## tetragonal CoPtRuMn (P4mm), with the lattice vectors of MnFePtCo
GGA-PBEsol results
magnetic moment per atom: 1.38 μB per atom

## monoclinic Lu$_{2}$YLaO$_{6}$ (Pm)
HSE results
theoretical E$_{g}$^dir: 5.055 eV

## orthorhombic SnSe (Pnma), +2.25% uniaxial strain parallel to [010]
rev-vdW-DF2 results
remark: doubtful
hole effective mass m$_{h}$* harmonically averaged over directions: 0.260 mₑ
experiment: unstrained SnSe (Pnma): hole mass = 0.35 m_e (photoemission)

## MoSSe, two-dimensional structure
GGA-PBEsol results
unit cell dimension a: 3.158 Å
average nearest-neighbour interatomic distance: 2.449 Å
thickness between the outermost atoms: 3.344 Å

## Nb5C2N3 (R-3m)
WC results
remark: doubtful
D(E) averaged from about 0.2 eV below to about 0.2 eV above E$_{F}$: 0.404 states/eV per atom

## BeCd3O4 (Cm)
MACE-MPA-0 (machine-learned potential) results
V/N: 13.9 Å³ per atom

## tetragonal ReWO$_{6}$ (P4/mmm), with the lattice vectors of WMoO$_{6}$
SCAN results
electronic DOS g(E$_{F}$): 0.161 states/eV per atom

## cubic AgZr$_{3}$ (Pm-3m), -1.5% equibiaxial strain in (001)
MACE-MPA-0 (machine-learned potential) results
remark: without LO-TO splitting
maximum zone-center phonon frequency (no LO-TO splitting): 180 cm⁻¹